Computed values

Ag11Au5Te8 (silver gold telluride) (No. 5) by r²SCAN+rVV10 => mass density 9.46 g/cm3, formation energy with respect to competing phases 21 meV per atom, E_coh per atom 3.14 eV/atom
MgScHfTiO6 (No. 146) by DFT (r2SCAN) => computed band gap Eg 0.46 eV
Mo2Se5 (molybdenum selenide) (No. 1) by r²SCAN+rVV10 => ΔEf -0.62 eV/atom
FeV(BO3)2 (No. 149) by r²SCAN+U => largest local moment 4.05 μ_B, spontaneous magnetization 0.38 T, energy of the lowest non-ferromagnetic order relative to the ferromagnetic state -80 meV per magnetic atom
CrRuTe3 (Imm2) by r²SCAN+rVV10 (remark: the magnetic order is undecided) => magnetization M 0.70 μB per atom
Sr8Ni4O15 (C2/m) by DFT (r2SCAN) (remark: the magnetic order is undecided) => magnetization M 0.09 μB per atom
IrSi2O6 (P-1), no spin by r²SCAN+rVV10 => mass density 5.20 g/cm3, E_coh per atom 6.01 eV/atom, electronic density of states at the Fermi level N(EF) 0.121 per eV per atom
GaMo3N5 (P-6m2) by DFT (r2SCAN) => cell volume per atom 11.0 Å³ per atom
SrY2NiO5 (strontium yttrium nickel oxide) (No. 15) by r²SCAN+U => ΔEf -3.12 eV/atom
TiCrB2 (titanium chromium boride) (No. 26) by DFT (r2SCAN) => magnetization M 0.00 μB per atom
cubic tetranickel nitride, double counting: fixed, kelvin: 600 by PBEsol+DMFT at 600 K with no U on the anions and a fixed double counting, paramagnetic => energy gap from paramagnetic DMFT 0.0 eV, m*/m_band (DMFT) 2.20, coefficient of the T-linear electronic heat capacity per formula unit in DMFT 43.4 mJ/(mol K²), maximum persistent local moment μ_loc (one Cartesian component, paramagnetic DMFT) 0.60 μ_B, largest equal-time local moment along one axis in DMFT 1.05 μ_B
Cu3TaO4 (I-42m) by DFT (r2SCAN) => ΔEf -1.38 eV/atom
Li9La2As5 (lithium lanthanum arsenide) (No. 186) by DFT (r2SCAN) => magnetization M 0.00 μB per atom
rhombohedral perovskite lanthanum cobaltate by r²SCAN+U => ΔEf -2.54 eV/atom [observed: formation enthalpy = -1232 kJ/mol (powder, 298.15 K, acid solution calorimetry)]
intermetallic Th8PaNi18Ir27 (No. 191) by DFT (r2SCAN) => cell volume per atom 16.0 Å³ per atom
BaNi2Cu2Au2ZnSn2 (No. 71) by the learned potential PET-OMATPES, at its own relaxed structure and not DFT's => MLIP-relaxed volume 19.13 Å³ per atom, MLFF-predicted E_form after MLFF relaxation -0.332 eV/atom, MLIP energy above competing phases (MLIP-relaxed structures) 65 meV per atom
Ta3CoB4 (tantalum cobalt boride) (No. 141) by DFT (r2SCAN) => mass density 13.00 g/cm3, formation energy with respect to competing phases 31 meV per atom, E_coh per atom 7.40 eV/atom, electronic density of states at the Fermi level N(EF) 0.30 per eV per atom
MgCuAs (P4/nmm) by DFT (r2SCAN) => relative total energy ΔE of the half-Heusler structure 30 meV per atom
BaN2 (I4/mmm) by DFT (r2SCAN) => cell volume per atom 18.7 Å³ per atom [observed: BaN2 (C2/c): volume = 18.37 Å³/atom (295 K, diffraction)]
BaCr2Te4 (barium chromium telluride) (No. 62) by r²SCAN+rVV10 => cell volume per atom 28.4 Å³ per atom
intermetallic MnCoGa (No. 119) by DFT (r2SCAN) => energy of the lowest non-ferromagnetic order relative to the ferromagnetic state -185 meV per magnetic atom
Fe3Sb2O4Br4 (No. 64) by r²SCAN+U+rVV10, by a search for non-collinear orders => total magnetization from a noncollinear calculation 0.00 μB per formula unit
RhSiSb (No. 12) by r²SCAN+rVV10 => mass density 7.35 g/cm3, formation energy with respect to competing phases 113 meV per atom, E_coh per atom 4.94 eV/atom, electronic density of states at the Fermi level N(EF) 0.38 per eV per atom
TiC30Sb3Te6 (P3) by DFT (r2SCAN) => cell volume per atom 15.4 Å³ per atom